Simulation summary

Crystal	Space group	Case	observed	Functional	Remark	Result
LaSc₃InN₅	Imm2, no. 44	-	-	DD-r²SCANH+SOC	-	computed band gap 1.08 eV
WV₂C₃	Amm2, no. 38	-	-	mBEEF	-	net magnetic moment 0.25 μB/atom
LiCu₂VSe₄	P4̄2m, no. 111	-	-	PET-OMat-S (machine-learned potential)	-	formation energy -0.65 eV/atom
Na₆AsPS₈	Pm, no. 6	-	-	r²SCAN+D3(BJ)-ATM	-	mean electronic relative permittivity 3.209; long-wavelength refractive index (mean over directions) 1.791
Sn₂PtS₆	P3̄m1, no. 164	cell parameters taken from Sn₂PtSe₆	-	r²SCAN+rVV10	without LO-TO splitting	highest zone-center phonon frequency 334 cm-1
Ba2Cd2Au4ZnCu	C222	-	-	DFT-r2SCAN	-	formation energy -0.47 eV/atom
Na₂ScBiS₄	P2/m, no. 10	-	-	DFT-PBEsol	doubtful	hole mass (harmonic mean over directions) 0.752 m_e
D022 VPd₃	-	+2% biaxial strain parallel to (001)	unstrained VPd3 (I4/mmm): volume 14.34 Å³/atom (diffraction)	MEAM (force field)	-	volume 14.7 Å³/atom
AlFeB2O6	R-3	-	-	r²SCAN-L	not the ground state; doubtful	mean electron effective mass 6.88 m_e
SrCa₃Ag₆In₂	R3m, no. 160	-	-	N12	-	volume 23.3 Å³/atom
Fr₃ScF₆	I4/m, no. 87	cell parameters taken from Fr₃LuF₆	-	DFT-r2SCAN	-	mean distance to the nearest neighbour 2.363 Å; mean distance from the Sc site to its 6 nearest neighbours 2.038 Å
NiPtF₆	R3̄, no. 148	-0.75% biaxial strain parallel to (101̄0)	-	DFT-r2SCAN	-	computed band gap 2.19 eV
lutetium pyrosilicate	C2/m, no. 12	-	Lu2Si2O7 (C2/m): refractive index 1.74 (Ce-doped)	HSE06+BSE	doubtful	binding energy of the lowest direct exciton 1.041 eV; energy of the lowest bright exciton 5.511 eV; refractive index at 589 nm with excitons 1.782
face-centered cubic vanadium	-	-	V (Im-3m): volume 13.88 Å³/atom (diffraction)	GAM	-	volume 14.0 Å³/atom
KGeSb	P6₃mc, no. 186	-	-	DFT-PBEsol	doubtful: the gap is so narrow that the bands may be inverted	hole mass (harmonic mean over directions) 0.240 m_e
ordered Si₀.₅Sn₀.₅	Pmma, no. 51	under 8 GPa	-	r²SCAN0	-	volume 24.1 Å³/atom
Ba₃MoO₆	C2/m, no. 12	(001) biaxial strain, ε_∥ = +1.5%, ε_⊥ = 0	-	DFT-HSE06	-	computed band gap 3.36 eV
AlB₂P₂As	Imm2, no. 44	-	-	rSCAN	-	hole mass (harmonic mean over directions) 0.274 m_e
CoPt8	I4/mmm	-	-	PET-OMat-S (machine-learned potential)	-	shear modulus (Hill average) 65.63 GPa; Young's modulus (Hill average) 179.5 GPa; elastic constant C11 325.2 GPa; elastic constant C12 154.7 GPa; elastic constant C13 197.7 GPa; elastic constant C33 280.2 GPa
KPbSeI	R3m, no. 160	-	-	DFT-r2SCAN	-	computed smallest direct gap 2.698 eV
calcium indate	P2₁/m, no. 11	-	-	DFT-r2SCAN	-	static dielectric constant 13.6
CdZnSSe	Pmm2, no. 25	-	-	DFT-r2SCAN	-	lattice constant a 4.027 Å; lattice constant b 4.078 Å; lattice constant c 5.830 Å; density 5.011 g/cm³; mean distance to the nearest neighbour 2.436 Å
Pb₃CdSe₃Te	R3m, no. 160	-	-	r²SCAN+rVV10	-	hole mass (harmonic mean over directions) 0.300 m_e
LaRhGe	I4₁md, no. 109	-	-	SCAN+rVV10	-	density of states within about 0.2 eV of the Fermi level 0.519 states/eV per atom